Simulation summary

Formula  Symmetry  System  Theory  Remark  Result  measured
intermetallic TaMnPd₆  P6̄m2  -  hybrid DFT (HSE06)  -  D(E) averaged from about 0.2 eV below to about 0.2 eV above E_F 0.237 states/eV per atom; spin polarization P close to the Fermi level -3.20 %; maximum local spin moment 4.492 Bohr magnetons  -
MgCd3Se4  C2/m  +3% uniaxial strain along [100], other dimensions held  hybrid DFT (HSE06)  -  computed bandgap 0.64 eV  -
ordered Hg₀.₅Zn₀.₅Se  Cm  -  hybrid DFT (HSE06)  doubtful: it includes the strain energy of another functional's geometry  E − E(Cm order, 58% unlike pairs) 16.25 meV per atom  -
1T-NbTe2  P-3m1  -1.6% uniaxial strain along [11-20]  rVV10  -  D(E) averaged from about 0.2 eV below to about 0.2 eV above E_F 0.704 states/eV per atom; mean Fermi speed 4.194 10⁵ m/s; E_strained − E_unstrained 1.788 meV per atom; σ (uniaxial, tension positive) -1.305 GPa  -
intermetallic La₃Rh₄Sn₄  Immm  on the lattice of La3Rh4Ge4  DFT (r2SCAN)  -  D(E) averaged from about 0.4 eV below to about 0.4 eV above E_F 0.534 states/eV per atom  -
K3NbO8  I-42m  -  PBEsol+DMFT  -  largest lasting magnetic moment of any d shell in the paramagnetic regime 0.051 Bohr magnetons; largest instantaneous d-shell moment m_inst 1.304 Bohr magnetons  -
NiZn2Cu4  R3m  -  DFT (r2SCAN)  -  unit cell dimension a 2.565 Å; unit cell dimension c 43.88 Å; density 8.840 g cm⁻³; average distance from each atom to its closest neighbor 2.514 Å  -
Ag₄CuAuNb₂Te₈  I4̄m2  -  DFT (r2SCAN)  -  average volume per atom 31.5 Å³ per atom  -
Y2AgCd  P4/mmm  +3.6% biaxial strain in the (001) plane  mBEEF  -  D(E) averaged from about 0.2 eV below to about 0.2 eV above E_F 0.691 states/eV per atom; mean Fermi speed 4.404 10⁵ m/s; average of the two in-plane principal stresses (tension taken as positive) 3.381 GPa  -
HfTi3Si2C6  P3m1  +0.8% uniaxial strain along [11-20]  DFT (PBEsol)  doubtful  harmonic mean of the directional hole effective masses 2.028 mₑ  -
lead diiodide  -  2D sheet, -0.5% biaxial strain in its plane  PET-OMat-S (machine-learned potential)  -  E_strained − E_unstrained 0.176 meV per atom; average in-plane stress σ_2D (+ tensile, − compressive) -0.090 N/m  -
NaHSe  P4/nmm  -  rev-vdW-DF2  -  average volume per atom 21.5 Å³ per atom  -
intermetallic MnFe₆  C2/m  -  hybrid DFT (HSE06)  not the ground state  D(E) averaged from about 0.2 eV below to about 0.2 eV above E_F 0.466 states/eV per atom; spin polarization P close to the Fermi level -57.29 %; maximum local spin moment 3.404 Bohr magnetons  -
strontium niobium oxide (Sr₃Nb₂O₈)  R3̄m  -  HSE06+BSE  -  binding energy of the lowest zero-momentum exciton 0.809 eV; first bright exciton energy E_X 5.156 eV; n(589 nm) with excitonic effects 1.956  -
ordered Zn₀.₅Cd₀.₅S₀.₂₅Se₀.₂₅Te₀.₅  Amm2  -1.6% biaxial strain in the (001) plane  HSE06@PBE  -  computed smallest direct gap 1.286 eV  -
intermetallic MnFeCo₃Ni₃  P4mm  -  DFT (PBEsol)  -  total magnetic moment per atom 1.35 Bohr magnetons per atom  -
Hf₅C₄O  R3̄m  -  hybrid DFT (HSE06)  -  D(E) averaged from about 0.2 eV below to about 0.2 eV above E_F 0.233 states/eV per atom  -
methyl cyanide  P2₁/c  at 6 GPa  vdW-DF2  -  average volume per atom 8.1 Å³ per atom  C2H3N (P21/c) at ambient pressure: volume 9.72 Å³/atom (293 K, diffraction)
intermetallic Nb₂CoAl₄  Cm  spins alternating (010) planes  hybrid DFT (HSE06)  doubtful: it includes the strain energy of another functional's geometry  energy difference ΔE relative to the calculation started from ferromagnetic (FM) order 11.16 meV per Co atom  -
ordered Na₂Al₀.₅Ga₀.₅F₅  C2/m  +1.8% shear strain between [100] and [010]  PET-OMat-S (machine-learned potential)  -  E_strained − E_unstrained 0.225 meV per atom; shear component of the stress tensor 0.303 GPa  -
thortveitite-type indium disilicate  -  -4.5% biaxial strain in the (010) plane  DFT (r2SCAN)  doubtful  harmonic mean of the directional hole effective masses 2.295 mₑ  -
intermetallic LaZnGa  P6₃/mmc  -  OFR2  -  D(E) averaged from about 0.2 eV below to about 0.2 eV above E_F 0.621 states/eV per atom  -
silver aluminum gallium sulfide (Ag₃AlGa₂S₆)  P31c  +2.4% uniaxial strain along [11-20]  DFT (r2SCAN)  -  average volume per atom 18.8 Å³ per atom  -
ordered SrZr₀.₅Ti₀.₅N₂  P4mm  -  PET-MAD-S 1.6 (machine-learned potential)  -  C44 61.64 GPa; Hill-averaged Poisson ratio 0.339  -